{"formula": "AlBP2", "sg": "C2/m", "case": "under 2 GPa pressure", "xc": "optB88-vdW", "near-Fermi-level density of states (DOS, window half-width ≈ 0.2 eV) [states/eV per atom]": 0.263}
{"formula": "AsNb2O10Sb", "sg": "Pm", "case": "+1.2% equibiaxial strain in (001)", "xc": "PBE", "near-Fermi-level density of states (DOS, window half-width ≈ 0.4 eV) [states/eV per atom]": 0.114, "strain energy Es [meV per atom]": 3.151, "⟨σ∥⟩ (tension positive) [GPa]": 3.444}
{"formula": "spinel N4Sn3", "xc": "PBEsol", "remark": "doubtful", "calculated band gap [eV]": 0.4, "observed": "band gap = 1.6 eV (powder, soft X-ray absorption and emission spectroscopy)"}
{"formula": "Ni3PtSi4", "sg": "Cmc21", "case": "-1.6% axial strain in the [010] direction", "xc": "PBE", "cell volume per atom [A^3/atom]": 13}
{"formula": "columbite-type O2Sn", "xc": "PBEsol0", "calculated band gap [eV]": 3.7, "observed": "O2Sn (Pbcn): band gap = 3.74 eV (film, optical transmission)"}
{"formula": "FeO4Y2", "sg": "Pbca", "xc": "PBE+U", "ΔHf [eV atom⁻¹]": -3.2}
{"formula": "spinel MnO4Ti2", "case": "+3% axial strain in the [001] direction", "xc": "PBEsol", "cell volume per atom [A^3/atom]": 11}
{"formula": "InPbPt5", "sg": "P4/mmm", "xc": "PET-OMat-S (machine-learned potential)", "elastic tensor component C44 [GPa]": 49.73, "Poisson's ratio νH in the Hill approximation": 0.357, "polycrystalline longitudinal elastic wave velocity vl [km s⁻¹]": 3.577, "isotropic aggregate VS [km s⁻¹]": 1.688, "elastic Debye temperature θD [K]": 213.4}